Simulation summary

1. O3 Rb2 Te1 [P321, No. 150]: hybrid DFT (HSE06) unit-cell edge length a 6.566 angstrom, lattice parameter c 7.593 angstrom, D_calc 4.060 g/cc, average nearest-neighbor distance ⟨dNN⟩ 2.216 angstrom, shortest center-to-vertex distance in the Rb coordination polyhedron 2.857 angstrom, distance from Rb to its farthest first-shell neighbor 3.224 angstrom
2. C3 Mo2 Si3 W4 [P3m1, No. 156]: DFT (r2SCAN) unit-cell edge length a 2.974 angstrom, lattice parameter c 19.52 angstrom, D_calc 11.63 g/cc, average nearest-neighbor distance ⟨dNN⟩ 2.327 angstrom
3. Cu1 Fe1 O1 [P4/nmm, No. 129]: DFT-PBEsol (remark: not the ground state; doubtful) unit-cell edge length a 2.705 angstrom, lattice parameter c 8.396 angstrom, average nearest-neighbor distance ⟨dNN⟩ 2.105 angstrom
4. Ba4 O1 P2 [Cmce, No. 64]: hybrid DFT (HSE06) unit-cell edge length a 7.155 angstrom, cell parameter along the b axis 16.60 angstrom, lattice parameter c 7.471 angstrom, D_calc 4.695 g/cc, average nearest-neighbor distance ⟨dNN⟩ 2.875 angstrom, average bond length from O to its 6 closest atoms 2.727 angstrom
5. B4P2AsSb [P-4m2]: DFT (r2SCAN) unit-cell edge length a 3.368 angstrom, lattice parameter c 9.605 angstrom, D_calc 4.600 g/cc, average nearest-neighbor distance ⟨dNN⟩ 2.035 angstrom, shortest center-to-vertex distance in the B coordination polyhedron 1.994 angstrom, distance from B to its farthest first-shell neighbor 2.207 angstrom
6. Au2 Ba1 O4 [I41/a, No. 88]: DFT (r2SCAN) unit-cell edge length a 6.473 angstrom, lattice parameter c 10.27 angstrom, D_calc 9.189 g/cc, average nearest-neighbor distance ⟨dNN⟩ 2.114 angstrom [measured: a = 6.43 Å (single crystal, single-crystal X-ray diffraction)]
7. ordered Ga0.5Al0.5As [P3m1, No. 156], +1% biaxial strain in the (0001) plane: DFT (r2SCAN) unit-cell edge length a 4.040 angstrom, lattice parameter c 6.564 angstrom, D_calc 4.413 g/cc, average nearest-neighbor distance ⟨dNN⟩ 2.467 angstrom, shortest center-to-vertex distance in the Al coordination polyhedron 2.466 angstrom, distance from Al to its farthest first-shell neighbor 2.471 angstrom
8. Al1 As3 Ga1 In1 [Cm, No. 8]: DFT (r2SCAN) unit-cell edge length a 13.63 angstrom, cell parameter along the b axis 4.107 angstrom, lattice parameter c 5.820 angstrom, D_calc 4.918 g/cc, average nearest-neighbor distance ⟨dNN⟩ 2.481 angstrom, conventional unit-cell parameter β 115.2 °